Formula, Space group, experiment, Functional, Remark, Bulk modulus [GPa]
PbSnSSe, R3m, -, PBEsol, -, 57
ZrSnGeSiO₈, Imm2, -, MACE-MPA-0 (machine-learned potential), -, 187
Ni₆CuIn₅, Pmm2, -, MACE-MPA-0 (machine-learned potential), -, 93
Rb₄PdPtC₄, C2/m, -, PET-MAD-S 1.6+D3(BJ) (machine-learned potential), -, 40
Si₄Ge₃C, P-43m, -, GFN1-xTB (tight binding), -, 100
ordered Ta₀.₅Nb₀.₅P, Pmm2, -, PET-OMAD-S (machine-learned potential), -, 189
Pt2CuAl6, P-3m1, -, PET-OMAD-S (machine-learned potential), -, 110
B₄As₃N, P-43m, -, GFN1-xTB (tight binding), -, 184
CeFeNiSi, Cmcm, -, PET-OMat-S (machine-learned potential), -, 120
ordered BeZn₃S₃Te₀.₅Se₀.₅, Pm, -, SevenNet-l3i5 (machine-learned potential), -, 67
MnCoNi₂, Pmmm, -, MEAM (force field), -, 182
monoclinic gallium sesquisulfide, Cc, "bulk modulus = 49 GPa (powder, high-pressure X-ray diffraction data of Lai et al.)", PET-OMAD-S (machine-learned potential), -, 32
GeSn₂N₄, P2₁/m, -, PBEsol, -, 135
VCoAg, Imm2, -, PBE, doubtful, 149
GeBiSbTe₄, R3m, -, LDA, -, 43
ordered Cs₀.₅Rb₂.₅AuGe₄, Pmm2, -, MACE-MPA-0 (machine-learned potential), -, 18